Computed values

PBE predicts that TaRhP (space group Pnma) (compare: mixture) has a band gap in PBE of 0.00 eV. Experiment gives it a band gap of 0 eV (C37 (Co2Si type), a metal, no gap).
PBE gives NdCuO2 (space group R-3m) (compare: mixture) (remark: 4f levels left out) a band gap in PBE of 2.36 eV. In experiments on it, the optical gap is 3.14 eV (powder).